1. Cr23C6 [Fm-3m]: RPBE heat of formation -0.04 eV/atom; vs measured: formation enthalpy -87.2 kcal/mol, or -0.13 eV/atom (298 K)
2. SrMgSnSe4 [Fdd2]: RPBE calculated band gap Eg 1.89 eV; vs measured: SrMgSnSe4 (orthorhombic): band gap 1.8 eV
3. CsSCN [Pnma]: revPBE+D3 lattice parameter a 8.132 Å, unit-cell parameter b 6.457 Å, unit-cell parameter c 8.440 Å; vs measured: a = 7.978, b = 6.332, c = 8.332 Å (diffraction, on the paper's own axes)
4. cryolite-type K3YF6 [P21/c]: revPBE calculated direct band gap 6.54 eV
5. cubic Cs2AgBiCl6: revTPSS bulk elastic modulus 25 GPa
6. perovskite DyFeO3: GGA-PBEsol heat of formation -2.50 eV/atom; vs measured: formation enthalpy -1370 kJ/mol (298.15 K, solid-state electrochemical cells and DSC)
7. beta-GaS [P63/mmc]: r2SCAN0 ε(0) 7.2; vs measured: static permittivity 8.63 (average over crystal directions)
8. CaV2O6 [C2/m], at the r²SCAN equilibrium geometry: PBE0 (remark: it relaxed far from the starting structure) calculated direct band gap 5.30 eV
9. alpha-K2Hg3Sn2S8: vdW-DF2 lattice parameter a 20.258 Å, unit-cell parameter b 10.206 Å, unit-cell parameter c 8.874 Å; vs measured: a = 19.563, b = 9.853, c = 8.467 Å (single crystal, single-crystal X-ray diffraction, on the paper's own axes)
10. wurtzite-stannite Cu2CdGeS4 [Pmn21]: r2SCAN+D3 heat of formation -0.51 eV/atom
11. Cs2AgBiBr6 double perovskite: HSE06, corrected for spin-orbit coupling calculated direct band gap 2.52 eV; vs measured: Cs2AgBiBr6 (Fm-3m): smallest direct gap 2.5 eV (film, optical absorption)
12. beryl (Be3Al2Si6O18): SCAN isotropic modulus of rigidity 80.2 GPa, polycrystalline elastic modulus E 211 GPa, Poisson's ratio (polycrystalline average) 0.314, second-order elastic constant C11 314 GPa, second-order elastic constant C12 134 GPa, second-order elastic constant C13 127 GPa; vs measured: shear modulus 79.2 GPa (beryl, 298 K, isotropic average), Poisson's ratio 0.306 (beryl, single crystal, 298 K, sample of density 2.724 g/cm3, Hill average from single-crystal elastic constants, ultrasonic pulse), C11 297.1 GPa (beryl, single crystal, 298 K, sea green beryl), C12 128.9 GPa (hexagonal, single crystal, 298 K), C13 118.5 GPa (hexagonal, single crystal, 298 K)
13. TlHgCl3 [Pnma], on the r2SCAN+rVV10 structure: DD-RSH-CAM with spin-orbit coupling calculated band gap Eg 4.35 eV; vs measured: band gap 2.74 eV (single crystal, 292 K, optical absorption edge)
14. Gd2O3 [Ia-3]: optB88-vdW net magnetization 0.00 μ_B/atom
15. MnAl2O4 spinel [Fd-3m]: LAK lattice parameter a 8.236 Å; vs measured: a = 8.258 Å (galaxite, spinel, 298 K, X-ray diffraction)
16. θ-CuAl2 [I4/mcm]: r²SCAN isotropic modulus of rigidity 43.7 GPa, polycrystalline elastic modulus E 116 GPa, Poisson's ratio (polycrystalline average) 0.331, second-order elastic constant C11 196 GPa, second-order elastic constant C12 81.1 GPa, second-order elastic constant C13 67.5 GPa; vs measured: shear modulus 41.4 GPa (4.2 K, ultrasonic pulse-echo), Young's modulus 105 GPa (body-centred tetragonal), Poisson's ratio 0.34
17. GdAg2 [I4/mmm]: BEEF-vdW (remark: in its own antiferromagnetic order) net magnetization 0.00 μ_B/atom
18. Ce7Ni3 [P63mc]: revPBE net magnetization 0.18 μ_B/atom
19. AlB2-type TaB2: GGA-PBEsol bulk elastic modulus 320 GPa; vs measured: bulk modulus 336.3 GPa (AlB2-type hexagonal, powder, equation of state from high-pressure X-ray diffraction)
20. Heusler Co2FeGe [Fm-3m]: optB86b-vdW volume 11.5 Å³ per atom
21. ErBiW2O9 [Pnma]: AM05 lattice parameter a 32.042 Å, unit-cell parameter b 5.637 Å, unit-cell parameter c 3.910 Å; vs measured: a = 32.112, b = 5.64, c = 3.958 Å (293 K, diffraction, on the paper's own axes)
22. zircon-type DyVO4: PBE0 bulk elastic modulus 141 GPa; vs measured: bulk modulus 140 GPa (from the elastic constants)
23. orthorhombic ZnGeN2 [Pna21], on the r2SCAN structure: CAM-B3LYP calculated band gap Eg 6.30 eV; vs measured: band gap 3.4 eV (direct)
24. Cr2N [P-31m]: vdW-DF-cx lattice parameter a 4.736 Å, unit-cell parameter c 4.360 Å; vs measured: a = 4.76, c = 4.438 Å (hexagonal)
25. BaTi4O9 [Pmmn]: DFT-LDA heat of formation -3.43 eV/atom
26. columbite CoNb2O6: GGA-PBE (remark: of the electrons alone, at long wavelengths) refractive index (RI) 2.78, birefringence 0.303
27. tetragonal BiOI [P4/nmm]: r2SCAN+rVV10, corrected for spin-orbit coupling heat of formation -0.94 eV/atom
28. tetragonal scheelite BiVO4: r2SCAN+D3 lattice parameter a 5.108 Å, unit-cell parameter c 11.567 Å; vs measured: a = 5.147, c = 11.722 Å (tetragonal scheelite type)
29. C14 ScMn2 [P63/mmc]: PBE+D3 (remark: in its own antiferromagnetic order) net magnetization 0.00 μ_B/atom
30. Ba9SrTi10O30 [P4]: PBE+D3 electronic part of the relative permittivity (εel) 6.05
31. CoCO3 [R-3c]: PBE0 calculated direct band gap 5.54 eV
32. greenockite (CdS): r²SCAN second-order elastic constant C33 93.1 GPa, second-order elastic constant C44 14.9 GPa; vs measured: C33 94.8 GPa (greenockite, single crystal, 298 K, constant electric field), C44 14.89 GPa (quoted from Bolef et al.)